orthorhombic InAl₂P₃ (space group Imm2), (010) surface, t_film = 17.8 Å by PBE+D3(BJ) (remark: doubtful: it includes the strain energy of another functional's geometry) → γ_surf 1.16 J m-2
theta-alumina (space group C2/m) by DFT (PBE) → length of lattice vector a 11.94 Å, b-axis length 2.941 Å, unit cell dimension c 5.671 Å; vs experiment: a = 11.795, b = 2.91, c = 5.621 Å (powder, diffraction structure refinement, on the paper's own axes)
delta-Pd₂Al₃ by DFT (PBEsol) → N(E) within ~0.2 eV of EF 0.242 states/eV per atom
trigonal ordered RuNiSi₀.₅Ge₀.₅ (space group P3m1), (112̄0) surface, t_film = 8.2 Å by DFT (PBE) → average nearest-neighbor distance 2.435 Å, separation of the film's two opposite outermost atomic planes 6.625 Å, shortest interatomic distance 2.344 Å
FeMo (space group Pm-3m) by DFT (PBE) → computed band-gap energy 0.00 eV
D023 ZrAl3 (space group I4/mmm), neutral Zr vacancy, 40-atom cell, Al-rich by DFT-LDA (remark: doubtful: it includes the strain energy of another functional's geometry) → formation enthalpy 0.88 eV
CdZnO2 (space group P-4m2) by WC → G_Hill 23.16 GPa, Hill-averaged Young's modulus 65.49 GPa, stiffness matrix element C11 177.5 GPa, stiffness matrix element C12 82.78 GPa, stiffness matrix element C13 119.1 GPa, stiffness matrix element C33 144.9 GPa
beta-germanium nitride, (0001) surface, t_film = 7.7 Å by r2SCAN meta-GGA (remark: doubtful: it includes the strain energy of another functional's geometry) → γ_surf 2.29 J m-2
monoclinic Sc₂AlGa₃N₆ (space group C2/m) by SevenNet-l3i5 (machine-learned potential) → bulk modulus B0 197 GPa
chalcopyrite copper indium sulfide, (110) surface, t_film = 5.9 Å by r2SCAN meta-GGA (remark: doubtful: it includes the strain energy of another functional's geometry) → γ_surf 0.51 J m-2
GdC2 (space group I4/mmm), (110) surface, 5.2 Å film by PET-OMat-S (machine-learned potential) (remark: not the ground state) → γ_surf 0.60 J m-2
orthorhombic GeSc₂Se₂Te₂ (space group Imm2), (100) surface, t_film = 8.4 Å by DFT (PBEsol) → γ_surf 0.32 J m-2